trigonal Mg2LaAs2 [P-3m1], biaxial ε_∥ = +3%, (0001) plane by revTPSS -> calculated band gap 0.00 eV
rhombohedral CsBrF2 [R-3m], fixed RbBrF2 cell by DD-RSH-CAM -> calculated band gap 7.72 eV
tetragonal Sc2Cu2Ga [P4/mbm], uniaxial strain ∥ [110]: +2.4%, transverse dimensions constant by GGA-PBEsol -> calculated band gap 0.00 eV
monoclinic Al4NP2Sb [Pm] by HSE -> calculated band gap 0.00 eV
hexagonal TaNbPd6 [P-6m2] by HSEsol+SOC -> calculated band gap 0.00 eV
orthorhombic Li2UO4 [Cmmm] by HSE -> calculated band gap 4.03 eV
tetragonal Sr4CuAuAs2 [I4mm] by r²SCAN -> calculated band gap 0.00 eV
monoclinic CrZrN2 [C2/m], parallel spin configuration by r²SCAN -> calculated band gap 0.00 eV
orthorhombic Hf3TiN2 [Amm2], biaxial ε_∥ = -1%, (001) plane by HSE -> calculated band gap 0.00 eV
InSiTe3 [P-31m] by HSE03 -> calculated band gap 0.81 eV
LaRuSi2 [Cmcm] by HSE12s -> calculated band gap 0.00 eV
tetragonal AlB4N5 [I-4m2] by r²SCAN -> calculated band gap 3.89 eV
rhombohedral Ta3Nb4Rh6 [R-3m] by r²SCAN -> calculated band gap 0.00 eV
trigonal MgZn2O3 [P-3m1], biaxial ε_∥ = -0.8%, (0001) plane by DD-r²SCANH -> calculated band gap 4.27 eV; vs measured: MgZn2O3 (alloy, P63mc): band gap = 3.99 eV (film, optical transmission)
SnPbGe2 [Pmc21] by sX-LDA -> calculated band gap 0.00 eV
trigonal NbSeS [P-3m1], P-3m1 chemical order, 38% hetero-pairs by rev-vdW-DF2 -> calculated band gap 0.00 eV
C4H10Se [P1], +1.5% biaxial strain in the (010) plane, other dimensions held by r²SCAN+D3(BJ) -> calculated band gap 4.01 eV
tetragonal FeNi5Al2 [I4/mmm] by GGA-PBEsol -> calculated band gap 0.00 eV
rhombohedral Pb4GeTe5 [R-3m] by r²SCAN -> calculated band gap 0.89 eV
thortveitite-type Mg2As2O7 [C2/m], uniaxial strain ∥ [010]: +2%, transverse dimensions constant by PBEsol0 -> calculated band gap 5.92 eV
orthorhombic RaAg2SiS4 [I222], [010]–[001] shear strain: +3.6% by LAK -> calculated band gap 1.74 eV
orthorhombic MoRh [Cmmm] by SOGGA -> calculated band gap 0.00 eV; vs measured: MoRh (phase not stated): band gap = 0 eV (a metal, no gap)
orthorhombic Ge2SSe [Pmn2_1], biaxial ε_∥ = -0.8%, (010) plane by HSE06@PBE -> calculated band gap 1.28 eV; vs measured: unstrained Ge2SSe (alloy, Pnma): band gap = 1.28 eV (optical absorption)
Ta6Al7 [R-3m], -1% uniaxial strain along [11-20] by GGA-PBEsol -> calculated band gap 0.00 eV
hexagonal Mn2Cu3Ge [P6_3/mmc] by OFR2 (remark: not the ground state) -> calculated band gap 0.00 eV
cubic Li2PtCl6 [Fm-3m] by DD-RSH-CAM -> calculated band gap 4.38 eV
ferrotapiolite (FeTa2O6) by GGA-PBEsol -> calculated band gap 0.00 eV
CuAgGa2S3Te [Cm] by sX-LDA -> calculated band gap 0.92 eV
monoclinic Zr4RuSi4 [C2/m] by PBEsol+DMFT -> calculated band gap 0.00 eV
cubic Cs2RuI6 [Fm-3m] by PBEsol+DMFT -> calculated band gap 0.37 eV
kesterite-type Cu2ZnGeS4, uniaxial strain ∥ [110]: -3%, transverse dimensions constant by HSE -> calculated band gap 2.06 eV; vs measured: unstrained Cu2ZnGeS4 (I-4): band gap = 2.11 eV (10 K, optical transmission)
monoclinic Pb2Sn2MgCdS6 [C2] by TASK -> calculated band gap 1.18 eV